{"formula": "Ti3O3N2", "sg": "Cm", "xc": "DFT-r2SCAN", "volume per atom [Å3/atom]": 11.5}
{"formula": "YAg2SnS4", "sg": "P2/m", "xc": "DFT-r2SCAN", "volume per atom [Å3/atom]": 21.0}
{"formula": "Zr2CBi", "sg": "R-3m", "xc": "DFT-r2SCAN", "volume per atom [Å3/atom]": 19.0}
{"formula": "CaTi2Ga4", "sg": "I4/mmm", "xc": "DFT-r2SCAN", "volume per atom [Å3/atom]": 17.9}
{"formula": "CaIn2S4", "sg": "P4122", "xc": "DFT-r2SCAN", "volume per atom [Å3/atom]": 24.2, "experimental value": "CaIn2S4 (Fd-3m): volume = 22.33 Å³/atom (diffraction)"}
{"formula": "barytocalcite BaCa(CO3)2", "xc": "DFT-r2SCAN", "volume per atom [Å3/atom]": 13.3, "experimental value": "volume = 13.32 Å³/atom (diffraction)"}
{"formula": "GaSnBiTe", "sg": "R3m", "xc": "r2SCAN+rVV10", "volume per atom [Å3/atom]": 34.0}
{"formula": "LiMnPaSe4", "sg": "Imma", "xc": "r2SCAN+rVV10", "volume per atom [Å3/atom]": 24.9}